DFT results

## Y₂GeO₅ (yttrium oxyorthogermanate) (No. 15), +1.2% biaxial strain in the (100) plane
DFT (PBEsol) results
energy relative to the unstrained cell: 1.250 meV/atom
mean in-plane stress, positive in tension: 1.455 GPa

## fluorite-type LuH2 (Fm-3m), -0.75% biaxial strain in the (110) plane
DFT-LDA results
volume: 9.8 Å³ per atom
observed: unstrained LuH2 (Fm-3m): volume = 10.62 Å³/atom (diffraction)

## MgTi₄O₈ (No. 166), +0.5% biaxial strain in the (0001) plane
MACE-MPA-0 (machine-learned potential) results
volume: 11.7 Å³ per atom

## HfSnS4, sheet
optB88-vdW results
electron affinity: 6.39 eV

## FePtNi (No. 156), +2% biaxial strain in the (0001) plane
DFT (PBEsol) results
strain normal to the (0001) plane: -1.356 %

## TaW₇ (No. 10), -2.25% uniaxial strain along [001]
EAM (force field) results
volume: 15.9 Å³ per atom

## VCoSi (Pnma)
PET-OMat-S (machine-learned potential) results
volume: 12.1 Å³ per atom
observed: volume = 12.23 Å³/atom (293 K, diffraction)

## Y₂Sc₂InN₅ (No. 12)
DFT-LDA results
remark: doubtful: it includes the strain energy of another functional's geometry
formation energy: -1.72 eV per atom

## MnAl (manganese aluminum) (No. 221)
LAK results
net magnetic moment: 1.75 μB per atom

## NbMo₂WSe₈ (No. 25)
r2SCAN+D3(BJ) results
longest distance from Mo to its first shell of neighbours: 2.540 Å

## HfSiCSn (No. 25)
DFT (PBEsol) results
volume: 17.9 Å³ per atom

## ZrTiInN (P-6m2)
DFT (PBE) results
density of states within about 0.2 eV of the Fermi level: 0.515 states/eV per atom

## LiPdGa₂ (No. 225), at 15 GPa
DFT (PBEsol) results
density of states within about 0.2 eV of the Fermi level: 0.216 states/eV per atom
mean Fermi velocity: 10.70 10⁵ m/s

## Pb₃ZrTi₂O₉ (No. 65)
revPBE results
computed smallest direct gap: 2.176 eV

## B2 nickel monoaluminide, -3% biaxial strain in the (110) plane
DFT (PBE) results
density: 6.130 g/cm³
mean distance to the nearest neighbour: 2.431 Å
shortest distance from Al to its first shell of neighbours: 2.431 Å
longest distance from Al to its first shell of neighbours: 2.512 Å
strain normal to the (110) plane: 1.818 %
observed: unstrained NiAl (B2, Pm-3m): density = 5.9 g/cm³ (approximate)

## Pb₂SSe (No. 166), -1.5% uniaxial strain along [1-100]
PET-MAD-S 1.6 (machine-learned potential) results
remark: without LO-TO splitting
highest zone-center phonon frequency: 189 cm⁻¹